Computed values

Measurements on TaP (I41md) find a resistivity of 77.98 μΩ cm (single crystal, in the basal plane, 300 K, dc transport in a PPMS). When tantalum phosphide (TaP) [P-6m2, hexagonal] is calculated with r²SCAN (remark: doubtful), the electron-phonon resistivity at 300 K is 19.7 μΩ-cm.

Measurements on AlAs (F-43m) find a band gap of 2.2 eV (zinc blende, 300 K). When zinc-blende aluminum arsenide is calculated with PBE+D3, the calculated band gap is 1.47 eV.

In the lab, LiBr (Fm-3m) at ambient pressure shows a = 5.501 Å (298 K) and a density of 3.47 g/cm³ (single crystal, 298 K). We ran GGA-PBEsol on rock-salt lithium bromide [Fm-3m, cubic] (pressure: 5 GPa) and found that its length of lattice vector a is 5.181 angstrom, its ρ is 4.147 g/cm3, its average distance from each atom to its closest neighbor is 2.591 angstrom, its shortest bond length from Li to its first coordination sphere is 2.591 angstrom, its maximum distance from Li to its first-shell neighbors is 2.591 angstrom and its volume strain ε_V is -12.16 %.

When Ti2Ag [I4/mmm] (-1.5% biaxial strain in the (001) plane) is calculated with GGA-PBEsol, the atomic volume is 16.5 Å³ per atom.

We ran GGA-PBEsol on Ti2InC MAX phase (pressure: 5 GPa) and found that its volume strain ε_V is -3.268 %.

Experimentally, CsK2Sb (Fm-3m) at ambient pressure has a band gap of 1.0 eV. When CsK2Sb [Fm-3m] (at 4.5 GPa) is calculated with LDA, the calculated band gap is 1.24 eV.

In experiments on C1 N1 Na1 O1 (R3m) at ambient pressure, the volume is 13.93 Å³/atom (diffraction). We ran PET-OMat-S (machine-learned potential) on C1 N1 Na1 O1 [R3m, rhombohedral] (pressure: 4 GPa) and found that its atomic volume is 13.1 Å³ per atom.

We ran GGA-PBE on the Ag-Rh compound AgRh [P4/mmm, tetragonal] (remark: doubtful: it includes the strain energy of another functional's geometry) and found that its mixing enthalpy (reference states: Rh and Ag, both in space group Fm-3m) is 340.2 meV per atom.

When the titanium molybdenum nitride TiMoN2 [P-6m2, hexagonal] is calculated with SevenNet-l3i5 (machine-learned potential), the bulk elastic modulus is 297 GPa.

Experimentally, Al1 Ba1 H1 Si1 (P3m1) has a = 4.309 Å (powder). We ran GGA-PBEsol on Al1 Ba1 H1 Si1 [P3m1, trigonal] and found that its length of lattice vector a is 4.300 angstrom, its unit-cell edge length c is 5.082 angstrom, its ρ is 3.946 g/cm3, its average distance from each atom to its closest neighbor is 2.140 angstrom, its shortest bond length from Si to its first coordination sphere is 2.512 angstrom and its maximum distance from Si to its first-shell neighbors is 2.512 angstrom.

Measurements on unstrained SrS (NaCl type, Fm-3m) find a smallest direct gap of 4.83 eV (single crystal, 2 K, direct gap at X point). When rock-salt strontium sulphide ((111) biaxial strain, ε = +1.5%) is calculated with HSE06@PBE, the calculated min. direct gap is 3.971 eV.

When the niobium vanadium nitride NbVN2 [P-6m2, hexagonal] is calculated with SevenNet-l3i5 (machine-learned potential), the atomic volume is 10.0 Å³ per atom.